Calculated properties

Calculations on Sr2SeH2 [I4/mmm] with r2SCAN yield a static dielectric constant of 12.2.
Calculations on perovskite YGaO3 with PBEsol yield a static dielectric constant of 19.9.
With PBEsol+D3(BJ), we obtain for Cs2PdH6 [Fm-3m, #225] (at a pressure of 3 GPa) a static dielectric constant of 5.3.
Calculations on CaHfF6 [Fm-3m] with PBEsol yield a static dielectric constant of 5.3.
Calculations on tetragonal SrZrO3 [I4/mcm] with PBEsol yield a static dielectric constant of 52.7. Experimentally, SrZrO3 (Pnma) has a static permittivity of 30 (ceramic, at 11 GHz).
Calculations on Cu2ZnI4 [I-42m] (+2% uniaxial strain along [100]) with PBEsol yield a static dielectric constant of 7.2.
Calculations on Rb6OTe2 [Fm-3m, #225] with r²SCAN+D3(BJ)-ATM yield a static dielectric constant of 8.2.
Calculations on CsHS [I4/m] with PBEsol yield a static dielectric constant of 9.0.
Calculations on Sr2AlAsO6 [Fm-3m] (+2% uniaxial strain along [111], other dimensions held) with r²SCAN+D3(BJ)-ATM yield a static dielectric constant of 18.5.
With r2SCAN, we obtain for ZnHfO3 [R3c] (+1.5% uniaxial strain along [1-100], other dimensions held) a static dielectric constant of 32.3.
Calculations on CsVOBr3Cl [P1, #1] with r2SCAN (remark: doubtful) yield a static dielectric constant of 6.4.
With r²SCAN+D4, we obtain for LaLuCu2O2Se2 [P4mm, #99] (-1.6% strain applied along the [100] axis) a static dielectric constant of 19.2.
With r2SCAN, we obtain for GeS2 (germanium disulphide) [I-42d, #122] a static dielectric constant of 8.0.
Calculations on HfNb3O6 [R-3, #148] with PBEsol (remark: doubtful) yield a static dielectric constant of 14.0.
Calculations on Cu2InScSe3S [P1, #1] with r2SCAN (remark: doubtful) yield a static dielectric constant of 11.3.
With PBEsol, we obtain for CaBi2SnO6 [R3, #146] (at a pressure of 6 GPa) a static dielectric constant of 32.6.
With PBEsol, we obtain for Mg3Zn2Te5 [I-4m2, #119] (+0.75% strain applied along the [001] axis) a static dielectric constant of 9.4.
Calculations on CsCaI3 (caesium calcium iodide) [Cmcm, #63] (using the CsPbI3 cell parameters) with r2SCAN yield a static dielectric constant of 7.0.
Calculations on ScZn2BiO6 [R3, #146] with r²SCAN+D3(BJ)-ATM yield a static dielectric constant of 19.7.
With PBEsol, we obtain for Zn2SnSiN4 [I-4, #82] (-2% (001) biaxial strain) a static dielectric constant of 11.0.
Calculations on SiO2 (silicon(IV) oxide) [I-42d, #122] (+3% uniaxial deformation along [110], cell otherwise fixed) with r2SCAN yield a static dielectric constant of 3.7. Experimentally, unstrained SiO2 (amorphous) has a static permittivity of 3.75 (300 K).
Calculations on MgGa2SiN4 [I-42m, #121] with r²SCAN+D3(BJ)-ATM yield a static dielectric constant of 8.9.
Calculations on Mg4Al3GaAs4O4 [P1] with PBEsol (remark: doubtful) yield a static dielectric constant of 13.5.
Calculations on GeO2 (germanium(IV) oxide) [Ima2, #46] with r2SCAN yield a static dielectric constant of 4.1. Measurements on GeO2 (P42/mnm) find a static permittivity of 14.5 (single crystal, in the basal plane, infrared reflectance).
With PBEsol, we obtain for TiOsTe [F-43m, #216] (remark: doubtful) a static dielectric constant of 31.1.
With PBEsol, we obtain for Cs2AgBr [R3m] a static dielectric constant of 6.6.
With PBEsol, we obtain for Na4SrP2 [R-3m, #166] (remark: doubtful) a static dielectric constant of 20.7.
With PBEsol, we obtain for SnC (tin monocarbide) [P42/mnm, #136] (+1% strain applied along the [001] axis) (remark: doubtful) a static dielectric constant of 13.2.
With r2SCAN, we obtain for La2O3 [Pnma] a static dielectric constant of 38.3. Measurements on La2O3 (phase not stated) find a static permittivity of 30 (gate dielectric material).
Calculations on Na3Ba3P2Sb [P-62m, #189] with r²SCAN+D4 (remark: doubtful) yield a static dielectric constant of 19.4.
Calculations on InNbO4 [Pnc2] (-1.2% biaxial strain in the (001) plane) with r²SCAN+D3(BJ) yield a static dielectric constant of 18.5.
With PBEsol, we obtain for Al5Ga3O12 [P1, #1] (remark: doubtful: the cell isn't fully relaxed) a static dielectric constant of 14.2.